First-principles data

Within rVV10, Pb7O4(BO3)Br3 in C2/c is found to have an enthalpy of formation of -1.42 eV/atom.
Within revPBE, ThRh3 in Pm-3m is found to have an enthalpy of formation of -0.70 eV/atom. Measurements on it find a formation enthalpy of -241 kJ/mol (high-temperature direct synthesis calorimetry).
PtHg2 in P4/mmm was studied in optB86b-vdW, where its enthalpy of formation equals -0.04 eV/atom. When PtHg2 (P4/mmm) is measured, the formation enthalpy is -5.5 kcal/mol.
Ba2GdInTe5 in Cmc21 was studied in rev-vdW-DF2, where its enthalpy of formation equals -1.34 eV/atom.
HgSO4 in Pmn21 was studied in r2SCAN+rVV10, where its enthalpy of formation equals -1.19 eV/atom. In experiments on HgSO4 (Pmn21), the formation enthalpy is -707.4 kJ/mol (powder, standard thermochemical table).
Within B3LYP, PrPt in Pnma is found to have an enthalpy of formation of -1.42 eV/atom. In experiments on PrPt (Cmcm), the formation enthalpy is -206.9 kJ/mol (298 K, high temperature calorimetry).
Within DFT (PBE), cubic La2O3 in Ia-3 is found to have an enthalpy of formation of -3.43 eV/atom. Measurements on La2O3 (P-3m1) find a formation enthalpy of -1794.1 kJ/mol (298 K).
Within DFT (r2SCAN), Co2Al5 in P63/mmc is found to have an enthalpy of formation of -0.41 eV/atom. Experiment gives it a formation enthalpy of -70 kcal/mol (298 K).
perovskite SrGeO3 was studied in r2SCAN+D4, where its enthalpy of formation equals -2.49 eV/atom.
Within DFT (r2SCAN), LiBaB9O15 in R-3c is found to have an enthalpy of formation of -2.70 eV/atom.
Within PET-OMATPES (a learned potential that was trained on r2SCAN), at its own relaxed structure and not DFT's, D023 HfAl3 in I4/mmm is found to have an enthalpy of formation of -0.43 eV/atom. Experimentally, HfAl3 (I4/mmm) has a formation enthalpy of -148 kJ/mol, or -0.384 eV per atom (give or take 0.021, at 300 K, by direct drop calorimetry).
Within MS2, LaVO4 in P21/c is found to have an enthalpy of formation of -3.10 eV/atom.
Ga4SnS7 in Pc was studied in HSEsol, where its enthalpy of formation equals -0.76 eV/atom.
scheelite-type BaMoO4 in I41/a (on the r2SCAN structure) was studied in RPA, where its enthalpy of formation equals -2.65 eV/atom. In the lab, it shows a formation enthalpy of -370 kcal/mol (298 K).
β-ThSi2 was studied in HSE06, corrected for spin-orbit coupling, where its enthalpy of formation equals -0.65 eV/atom. In the lab, ThSi2 (P6/mmm) shows a formation enthalpy of -0.6015 eV/atom (hexagonal, 298 K).
K2Si4O9 in P63/m (on the r2SCAN structure) was studied in RPA, where its enthalpy of formation equals -2.91 eV/atom. Measurements on K2Si4O9 (phase not stated) find a formation enthalpy of -4315.8 kJ/mol (298 K).